Q: What does r²SCAN shifted to the HSE06 gap give for the silver scandium tungsten oxide AgScW2O8 (C2/c, #15)?
A: The refractive index n (λ → ∞) is 2.25, the high-frequency dielectric constant is 5.04, the refractive index n (λ = 589 nm) is 2.33, the optical birefringence (λ → ∞) is 0.155, the optical anisotropy Δn (589 nm) is 0.183 and the Abbe value is 18.

Task: estimate the DFT-r2SCAN result for the palladium gold boride Pd8Au2B (Imm2, #44).
Answer: formation energy per atom -0.13 eV atom⁻¹

Q: What does r²SCAN+rVV10 give for EuCaPBr (R3m, #160)?
A: The m(Eu) is 6.81 Bohr magnetons and the m(P) is -0.06 Bohr magnetons.

Q: What does DFT-r2SCAN give for LaScPt2 (Amm2)?
A: The interband contribution to ε_2 at 0.5 eV is 69, the interband contribution to ε_2 at 0.75 eV is 39, the interband contribution to ε_2 at 1 eV is 24, the interband contribution to ε_2 at 1.25 eV is 13, the interband contribution to ε_2 at 1.5 eV is 11 and the interband contribution to ε_2 at 2 eV is 15.

Q: What does DFT-HSE06 give for the barium strontium vanadium nitride BaSrV4N8 (P-31m, #162)?
A: The calculated smallest direct band-gap energy E_g,dir is 2.36 eV and the calculated band-gap energy (incl. SOC) is 2.27 eV.

Task: estimate the DFT-r2SCAN result for the Ni-Rh-Pt compound NiRhPt6 (P4/mmm, #123).
Answer: D_calc 18.9 g/cm^3

Q: What does DFT-r2SCAN give for the Fe-Pd compound FePd3 (Imm2, #44)?
A: The slope of ln(magnetic moment) vs. ln(volume) is 0.15 and the B is 175 GPa.
In the lab, FePd3 (atomically ordered cubic (Cu3Au type), Pm-3m) shows a bulk modulus of 183 GPa (high-pressure powder neutron diffraction).

Task: estimate the r²SCAN+U result for the cesium cadmium uranium iodide CsCdUI6 (P312, #149).
Answer: electron density-of-states effective mass 0.63 m_e, effective density of states in the conduction band at 300 K 1.3e+19 per cm³, splitting between the lowest CB and the next like-spin CB 0.97 eV, separation between the spin-up and spin-down conduction band minima 0.11 eV, hole DOS mass m_dh 22 m_e and effective DOS N_v (T = 300 K) 2.5e+21 per cm³

Q: What does DFT-r2SCAN give for Zr4GeC3 (P63/mmc, #194)?
A: The ħω_p is 4.31 eV, the Fermi velocity v_F (rms) is 6.58 ×10⁵ m/s, the resistivity–mean free path product (ρλ) is 18.4 ×10⁻¹⁶ Ω m², the minimum plasma frequency is 4.14 eV, the maximum plasma energy ħω_p is 4.39 eV and the electrical resistivity times electron mean free path (ρ·λ) for transport along the best axis is 17.4 ×10⁻¹⁶ Ω m².

Task: estimate the DFT-r2SCAN result for the Ba-Ca-Au-Zn compound BaCaAu2Zn2 (P-3m1, #164).
Answer: formation energy per atom -0.62 eV atom⁻¹

Q: What does DFT-r2SCAN give for ScInP2O8 (I-4m2, #119)?
A: The shear modulus μ is 76.9 GPa, the elastic modulus is 200 GPa, the Poisson's ratio is 0.30, the D_calc is 4.50 g/cm^3, the B is 158 GPa and the universal anisotropy index A^U is 1.5.

Q: What does DFT-r2SCAN give for SrNiGa3 (Cmcm)?
A: The 3d orbital population per Ni atom (occupied states) is 8.9, the normalized first moment of the occupied Ni 3d projected density of states about E_F is -1.75 eV, the 4s orbital population per Ga atom (occupied states) is 1.2, the normalized first moment of the occupied Ga 4s projected density of states about E_F is -6.15 eV, the 4p orbital population per Ga atom (occupied states) is 2.3 and the normalized first moment of the occupied Ga 4p projected density of states about E_F is -2.85 eV.

Task: estimate the r²SCAN+rVV10 result for ErRbSeS (R3m, #160) (remark: 4f levels left out).
Answer: calculated smallest direct band-gap energy E_g,dir 3.13 eV

Task: estimate the r²SCAN+rVV10 result for the copper manganese telluride CuMnTe4 (P2/m, #10).
Answer: ρλ along the worst axis 26.2 ×10⁻¹⁶ Ω m² and spin polarization of the current 63 %

Task: estimate the DFT-r2SCAN result for the Mo-Rh-Pt compound MoRhPt (Imm2, #44).
Answer: CIE L* 85, a* (CIELAB colour) 0.00, CIELAB b* -3 and C* (CIELAB color) 3

Q: What does r²SCAN+rVV10 give for SiP4H8 (P21/c, #14)?
A: The bulk modulus is 7 GPa.

Q: What does DFT-r2SCAN give for the scandium cobalt silicide Sc3Co6Si2 (Im-3m, #229)?
A: The ħω_p is 1.84 eV, the Fermi velocity v_F (rms) is 1.75 ×10⁵ m/s, the resistivity–mean free path product (ρλ) is 29.3 ×10⁻¹⁶ Ω m² and the spin polarization of the current is 51 %.

Q: What does r²SCAN+rVV10 give for C18H12F4MnN2O6 (P-1, #2)?
A: The depth of the opposite-spin VBM below the overall VBM is 1.80 eV and the CBM offset between the two spin channels is 0.02 eV.

Q: What does DFT-r2SCAN give for the Ca-Eu-Pb compound CaEuPb2 (P4/mmm, #123)?
A: The Eu-site μ_spin magnitude (incl. SOC) is 6.90 Bohr magnetons.

Task: estimate the DFT-r2SCAN result for the Pd-Zn-Al compound Pd8Zn2Al (C2/m, #12).
Answer: avg. Bader charge (Pd) -0.36 e, avg. Bader charge (Zn) 0.53 e and avg. Bader charge (Al) 1.79 e

Task: estimate the r²SCAN shifted to the HSE06 gap result for AgPO4 (C2/c, #15).
Answer: calculated absorption edge offset above E_g 0.10 eV, threshold energy for direct absorption of 10 per micrometer 2.87 eV, absorption coefficient at 589 nm from direct transitions 0.00 per μm and ideal PCE at 0.5 μm absorber thickness (direct transitions only) 12.7 %

Task: estimate the DFT-HSE06 result for the rubidium indium chromium iodide Rb2InCrI6 (I4/m, #87).
Answer: calculated smallest direct band-gap energy E_g,dir 0.34 eV

Task: estimate the DFT-r2SCAN result for CoIr4Ga5 (P4/mmm).
Answer: avg. Bader charge (Co) -0.21 e, avg. Bader charge (Ir) -0.91 e and avg. Bader charge (Ga) 0.77 e

Q: What does DFT-r2SCAN give for the Hf-Ta-Mn compound HfTaMn (Imma, #74)?
A: The magnitude of the Ta quadrupole coupling constant is 551 MHz, the highest nuclear quadrupole resonance frequency of tantalum is 107 MHz, the main component V_zz of the EFG tensor at Mn is -1.92 ×10²¹ V/m², the η_Q(Mn) is 0.52, the magnitude of the Mn quadrupole coupling constant is 15.3 MHz and the highest nuclear quadrupole resonance frequency of manganese is 4.38 MHz.